Simulation summary

With DFT-r2SCAN, we obtain for Mg3CdZn3O7 in R3m (+1.2% biaxial strain in the (0001) plane) a theoretical smallest direct gap of 1.058 eV.
Calculations on C14H12N2O4 in P-1 (-0.8% equibiaxial strain in (001)) with DD-RSH-CAM yield a theoretical smallest direct gap of 5.829 eV.
Calculations on B2AsBi in R3m (on the lattice of B2AsSb) with DFT-HSE06 yield a theoretical smallest direct gap of 1.061 eV.
Calculations on BiCd2AcO6 in R3 with mBJ yield a theoretical smallest direct gap of 2.502 eV.
With TASK, we obtain for CrSi2 in Fddd (+1.12% shear, axes [010] and [100]) a theoretical smallest direct gap of 0.731 eV. As measured, unstrained CrSi2 (P6222) has a smallest direct gap of 0.67 eV (optical absorption).
Calculations on YSeF in P63/mmc with DFT-HSE06 yield a theoretical smallest direct gap of 3.635 eV.
Calculations on SnLi2F6 in P-31m (same cell size and shape as Li2PbF6) with DFT-HSE06 yield a theoretical smallest direct gap of 7.490 eV.
With ωB97X, we obtain for hexagonal LiO in P63/mmc a theoretical smallest direct gap of 10.10 eV. In the lab, it shows an optical gap of 3.0 eV (powder, 295 K, UV/Vis diffuse reflectance).
With PBE0, we obtain for ReLiO4 in I41cd a theoretical smallest direct gap of 6.791 eV, a shear modulus (Hill average) of 12.13 GPa, a Young's modulus (Hill average) of 31.50 GPa, an elastic constant C11 of 39.92 GPa, an elastic constant C12 of 12.91 GPa and an elastic constant C13 of 22.66 GPa.
Calculations on HgNa2SiSe3Te in Cm with DFT-HSE06 yield a theoretical smallest direct gap of 1.850 eV.
Calculations on MgCs2H4 in I4/mmm with DFT-HSE06 yield a theoretical smallest direct gap of 4.195 eV, a shear modulus (Hill average) of 11.59 GPa, a Young's modulus (Hill average) of 27.67 GPa, an elastic constant C11 of 35.81 GPa, an elastic constant C12 of 11.56 GPa and an elastic constant C13 of 6.07 GPa.
With DFT-HSE06, we obtain for SnZnGePAs in P1 ((001) plane strained biaxially by +2%, remaining dimensions unchanged) a theoretical smallest direct gap of 0.623 eV.
With DFT-PBEsol, we obtain for CdAg2CsF5 in Immm a theoretical smallest direct gap of 1.188 eV.
With LAK, we obtain for LaKCl4 in P4/mmm (same cell size and shape as KLaBr4) a theoretical smallest direct gap of 3.681 eV.
Calculations on C2Br3N in P21/c (at 1.5 GPa) with DD-PBE0 yield a theoretical smallest direct gap of 5.817 eV.
With HSE06+D3, we obtain for bromoform (CHBr3) in P63 (under 3 GPa pressure) a theoretical smallest direct gap of 4.928 eV.
With DFT-HSE06, we obtain for AlScLi2O4 in R-3m a theoretical smallest direct gap of 4.897 eV.
Calculations on h-BN (-1.2% [1-100] uniaxial strain) with HSE06@PBE yield a theoretical smallest direct gap of 4.886 eV. As measured, BN (hexagonal (h-BN), P63/mmc) has a smallest direct gap of 6.4 eV (film, 300 K, photocurrent spectroscopy).
With HSE06+D3(BJ), we obtain for Se in C2/c a theoretical smallest direct gap of 1.822 eV. Experiment gives Se (P3221) a smallest direct gap of 1.95 eV (at an unstated temperature).
With Hartree-Fock, we obtain for ZnMgSSe in P63mc a theoretical smallest direct gap of 9.555 eV.
With rSCAN, we obtain for Ag6AsPS6 in R3 a theoretical smallest direct gap of 1.889 eV.
With DFT-HSE06, we obtain for SnO in P63mc (same cell size and shape as PbO) a theoretical smallest direct gap of 2.597 eV. As measured, unstrained SnO (P4/nmm) has a smallest direct gap of 2.27 eV.
Calculations on Zn2CdSe2Te in P3m1 (same cell size and shape as MgZn2Se2Te) with TASK yield a theoretical smallest direct gap of 1.189 eV.
Calculations on triclinic NbS3 (+0.8% equibiaxial strain in (001)) with HSE06+D3 yield a theoretical smallest direct gap of 1.450 eV, an energy relative to the unstrained cell of 1.153 meV/atom and a mean in-plane stress, positive in tension of 1.392 GPa. As measured, unstrained NbS3 (type II, P21/m) has a band gap of 0.38 eV (Peierls (CDW) gap 2Δ, below the Peierls transition, resistivity).